Benchmark for Rb2KFeF6 (Fm-3m)

### Lattice constant a
| source | value | notes |
|---|---|---|
| PBE+U | 9.031 Å | calculated |
| PBE | 9.034 Å | calculated |
| PBEsol | 8.853 Å | calculated |
| lab | 8.869 Å | single crystal, 293 K, single-crystal X-ray diffraction |
| lab | 8.867 Å | cubic elpasolite |

### Volume
| source | value | notes |
|---|---|---|
| revPBE | 19.38 Å³/atom | calculated |
| PBE | 18.43 Å³/atom | calculated |
| CHGNet 0.3.0 (machine-learned potential) | 18.44 Å³/atom | calculated |
| MACE-MPA-0+D3(BJ) (machine-learned potential) | 17.91 Å³/atom | calculated |
| PBE+U | 18.41 Å³/atom | calculated |
| PBE0 | 17.87 Å³/atom | calculated |
| PBEsol | 17.35 Å³/atom | calculated |
| PET-OMat-S (machine-learned potential) | 18.38 Å³/atom | calculated |
| WC | 16.95 Å³/atom | calculated |
| r²SCAN+U | 17.46 Å³/atom | calculated |
| r²SCAN | 17.42 Å³/atom | calculated |
| lab | 17.44 Å³/atom | 293 K, diffraction |